Computed values

formula, space group, theory, result, experimental value
kieserite-type MgSeO₄·H₂O, "C2/c, no. 15", DFT-r2SCAN, highest Γ-point phonon frequency without LO–TO splitting 3301 1/cm; differential Raman cross-section per unit volume of the most intense peak between 700 and 1400 cm⁻¹ 90.0 10⁻⁹ per cm and steradian; total Raman efficiency S_tot in the 700–1400 cm⁻¹ window without LO lines 211.1 10⁻⁹ per cm and steradian; area of the most intense Raman band in the 700–1400 cm⁻¹ range as a percentage of the full-spectrum area 20 %, -
orthorhombic LiBeBi, "Pnma, no. 62", r²SCAN+rVV10, highest Γ-point phonon frequency without LO–TO splitting 418 1/cm, -
orthorhombic WO₂F₂·H₂O, "Pmn2₁, no. 31", r²SCAN+rVV10, highest Γ-point phonon frequency without LO–TO splitting 3685 1/cm, -
tetragonal SrPt₂Cd₄, "P4₂/mnm, no. 136", DFT-r2SCAN, highest Γ-point phonon frequency without LO–TO splitting 160 1/cm; lowest optical phonon frequency 42 1/cm; vibrational frequency of strontium moving in phase with its own copies 90 1/cm, -
rhombohedral KIO₃, -, DFT-r2SCAN, highest Γ-point phonon frequency without LO–TO splitting 746 1/cm; differential Raman cross-section per unit volume of the most intense peak between 120 and 400 cm⁻¹ 68.7 10⁻⁹ per cm and steradian; total Raman efficiency S_tot in the 120–400 cm⁻¹ window without LO lines 162.0 10⁻⁹ per cm and steradian; area of the most intense Raman band in the 120–400 cm⁻¹ range as a percentage of the full-spectrum area 2 %, -
vacancy-ordered double perovskite Cs2TeCl6, Fm-3m, r²SCAN+rVV10, highest Γ-point phonon frequency without LO–TO splitting 284 1/cm; frequency of the most intense Raman mode in the 120–400 cm⁻¹ range 140 1/cm; differential Raman cross-section per unit volume of the most intense peak between 120 and 400 cm⁻¹ 1180.3 10⁻⁹ per cm and steradian; total Raman efficiency S_tot in the 120–400 cm⁻¹ window without LO lines 1979.1 10⁻⁹ per cm and steradian; area of the most intense Raman band in the 120–400 cm⁻¹ range as a percentage of the full-spectrum area 60 %, "highest zone-centre phonon 286 cm⁻¹ (powder, Raman)"
trigonal Cs₂HfCl₆, "P3̄m1, no. 164", r²SCAN+rVV10, highest Γ-point phonon frequency without LO–TO splitting 332 1/cm; frequency of the most intense Raman mode in the 120–400 cm⁻¹ range 165 1/cm; differential Raman cross-section per unit volume of the most intense peak between 120 and 400 cm⁻¹ 108.5 10⁻⁹ per cm and steradian; total Raman efficiency S_tot in the 120–400 cm⁻¹ window without LO lines 288.8 10⁻⁹ per cm and steradian; area of the most intense Raman band in the 120–400 cm⁻¹ range as a percentage of the full-spectrum area 31 %, -
orthorhombic Na₂SeO₄, "Fddd, no. 70", r²SCAN+rVV10, highest Γ-point phonon frequency without LO–TO splitting 895 1/cm; frequency of the most intense Raman mode in the 700–1400 cm⁻¹ range 849 1/cm; differential Raman cross-section per unit volume of the most intense peak between 700 and 1400 cm⁻¹ 157.9 10⁻⁹ per cm and steradian; total Raman efficiency S_tot in the 700–1400 cm⁻¹ window without LO lines 208.0 10⁻⁹ per cm and steradian; area of the most intense Raman band in the 700–1400 cm⁻¹ range as a percentage of the full-spectrum area 55 %, -